Computed values

Formula; Symmetry; System; Functional; Remark; Result; observed
Al4Se3S3; Cm; -; optB88-vdW; -; atomic volume 21.7 Å3/atom; -
HgZn3O4; Pmn21; N substituting for O (site 2 of 3), 1 in 16; r²SCAN; -; "lattice parameter a 6.699 angstrom; b-axis lattice constant 5.744 angstrom; lattice parameter c 5.421 angstrom; average bond length at the dopant site (3 nearest neighbors) 1.967 angstrom; atomic volume change ΔΩ/Ω0 -0.077 %"; -
InGaSSe; Pmn21; -; HSE06+D3(BJ); -; calculated minimum direct band gap 2.137 eV; -
Pb6STe2Se3; C2/m; -; r²SCAN; -; calculated energy gap 0.82 eV; -
Ti2PtNi2; P4/mbm; (100)-oriented surface, 10.1 Å film; PBEsol; -; γ_surf 2.54 J/m^2; -
SrIn5; F-43m; Ag substituting for In (6-fold site), 1 in 20; MS0; doubtful: it includes the strain energy of another functional's geometry; energy of substitution -0.02 eV; -
Ti3MnRh2; P4/mmm; -; LDA; -; DOS within ~0.4 eV of EF 0.814 states/eV per atom; -
Pt2B; -; (010)-oriented film, about 8 Å thick, with Ni for the outermost Pt; TM; -; electron work function 4.72 eV; -
ThZrTiO6; Cm; (010)-oriented surface, 7.8 Å film; mBEEF; -; calculated minimum direct band gap 3.795 eV; -
CaC2; P42/mnm; -; PBEsol; -; atomic volume 16.8 Å3/atom; CaC2 (P-1): volume 16.32 Å³/atom (diffraction)
Al2NP; Pmn21; neutral P_{Al} (4-fold site), 32-atom cell, from the pure elements; SevenNet-l3i5 (machine-learned potential); -; E_form 1.49 eV; -
FeF2; Pbcn; -; PBEsol; not the ground state; atomic volume 11.5 Å3/atom; FeF2 (P42/mnm): volume 12.17 Å³/atom (diffraction)
NaCl-type InAs; -; (110)-oriented surface, 12.0 Å film; vdW-DF-cx; -; γ_surf 0.72 J/m^2; InAs (F-43m): surface energy 0.43 J/m² (single crystal, (110) face, indentation)
BaMg2Ti2O7; Cmm2; -; PBEsol; doubtful; electron effective mass m* 1.15 m_0; -
CsTcCl6; R-3m; neutral V_{Tc}, 32-atom cell; LDA; -; DOS within ~0.4 eV of EF 1.169 states/eV per atom; -
Mg5RhCu; C2/m; -; SOGGA; -; atomic volume 18.7 Å3/atom; -
LiSrP; P-6m2; (11-20) surface, 6.4 Å film; PBEsol; -; electron affinity 3.06 eV; -
WRh2; I41/amd; (001)-oriented surface, 17.2 Å film; SG4; -; electron work function 4.89 eV; -
MnFe; P-6m2; (11-20)-oriented surface, 4.9 Å film; PBEsol; doubtful; electron work function 4.18 eV; -
TiW2Mn; F-43m; (110)-oriented surface, 6.5 Å film; optB86b-vdW; -; "DOS within ~0.2 eV of EF 1.186 states/eV per atom; near-EF spin polarization -1.19 %; maximum atom-resolved spin moment 2.039 Bohr magnetons"; -
La4Pt3Cu; Pmm2; -; EV93; -; DOS within ~0.4 eV of EF 0.821 states/eV per atom; -
ScPt2Zn2Ga2; R-3m; (0001)-oriented surface, 13.8 Å film; r²SCAN; -; electron work function 4.03 eV; -
Mg3Y3CuGe2; P-62m; (10-10)-oriented surface, 12.4 Å film; r²SCAN; -; γ_surf 1.30 J/m^2; -
LaLu2AlO6; Pmn21; -; HISS; -; calculated minimum direct band gap 6.106 eV; -
SnNi2Se3; P-3m1; -; MACE-MPA-0 (machine-learned potential); -; "Hill-averaged shear modulus GH 24.29 GPa; VRH-averaged elastic modulus E 63.27 GPa; single-crystal elastic constant C11 98.86 GPa; single-crystal elastic constant C12 42.48 GPa; single-crystal elastic constant C13 39.09 GPa; single-crystal elastic constant C33 59.49 GPa"; -
TiMn4Sn; F-43m; neutral Sn_{Ti}, 24-atom cell, from the pure elements; SevenNet-l3i5 (machine-learned potential); -; E_form 2.33 eV; -
In6Ga2TeSe7; -; neutral Te_{Ga} (next to 1 In, 1 Se and 2 Te) in a sheet, 32-atom cell; PBEsol; -; calculated HOMO-LUMO energy gap ΔEHL 0.275 eV; -
CaSnF6; Fm-3m; -; PET-OMat-S (machine-learned potential); -; atomic volume 19.4 Å3/atom; -
InAl4P2As3; I-4m2; Ti_{In}, 1 in 5; r²SCAN; -; "cell spin magnetic moment 1 Bohr magnetons; maximum atom-resolved spin moment 0.867 Bohr magnetons"; -
K2YO6I; Fm-3m; (110)-oriented surface, 5.8 Å film; r²SCAN+D3(BJ); -; ionization potential 5.95 eV; -
L12 TiIr3; Pm-3m; V substituting for Ir, 1 in 24; HSE06; -; energy of substitution 0.39 eV; -
ordered Zr0.6Ti0.4S2; P-1; -; r²SCAN+D3(BJ); -; "lattice parameter a 3.578 angstrom; b-axis lattice constant 6.813 angstrom; lattice parameter c 13.64 angstrom"; -